{"compound": "CaBa2Si6", "space_group": "P-3m1", "method": "DFT (LDA)", "remark": "doubtful: it includes the strain energy of another functional's geometry", "heat of formation [eV/atom]": -0.43}
{"compound": "Pb2BiTaO6", "space_group": "Amm2", "method": "vdW-DF", "remark": "doubtful: it includes the strain energy of another functional's geometry", "heat of formation [eV/atom]": -1.88}
{"compound": "ZnBeSeTe", "space_group": "P3m1", "method": "DFT-PBE", "heat of formation [eV/atom]": -0.54}
{"compound": "AuCu3-type Pt3Lu", "method": "DFT-PBEsol", "heat of formation [eV/atom]": -1.11}
{"compound": "Al5CuNi4", "space_group": "P-6m2", "method": "DFT (LDA)", "heat of formation [eV/atom]": -0.43}
{"compound": "Ni3PtSi4", "space_group": "Pm", "method": "DFT-PBE", "remark": "doubtful: it includes the strain energy of another functional's geometry", "heat of formation [eV/atom]": -0.53}
{"compound": "Hf2AlB2", "space_group": "Cmmm", "method": "DFT-r2SCAN", "remark": "doubtful: it includes the strain energy of another functional's geometry", "heat of formation [eV/atom]": -0.76}
{"compound": "HgKAs", "space_group": "P63mc", "method": "DFT-PBEsol", "heat of formation [eV/atom]": -0.29}
{"compound": "Pt2Pd3Ge2Sn3", "space_group": "P3m1", "method": "PET-OMat-S (machine-learned potential)", "heat of formation [eV/atom]": -0.21}
{"compound": "Co3Fe", "space_group": "Pmmm", "method": "DFT (LDA)", "remark": "doubtful: it includes the strain energy of another functional's geometry", "heat of formation [eV/atom]": 0.05}
{"compound": "V2AlC MAX phase", "space_group": "P63/mmc", "method": "DFT-PBEsol", "heat of formation [eV/atom]": -0.58, "observed": "formation enthalpy -188.3 kJ/mol, or -0.4879 eV/atom (298 K, from measured equilibrium temperature)"}
{"compound": "YAH (yttrium monoaluminate)", "method": "LAK", "remark": "doubtful: it includes the strain energy of another functional's geometry", "heat of formation [eV/atom]": -3.57, "observed": "YAlO3 (perovskite, Pnma): formation enthalpy -3.7589 eV/atom (298 K)"}
{"compound": "Zr2N", "space_group": "P42/mnm", "method": "DFT-r2SCAN", "heat of formation [eV/atom]": -1.42}
{"compound": "SnCO4", "space_group": "P2", "method": "DFT-r2SCAN", "remark": "doubtful: it includes the strain energy of another functional's geometry", "heat of formation [eV/atom]": -1.29}
{"compound": "Fe3CrO6", "space_group": "R3", "method": "vdW-DF-cx", "remark": "doubtful: it includes the strain energy of another functional's geometry", "heat of formation [eV/atom]": -1.58}
{"compound": "Pd2HgCoO4", "space_group": "C2/m", "method": "WC", "remark": "doubtful: it includes the strain energy of another functional's geometry", "heat of formation [eV/atom]": -0.47}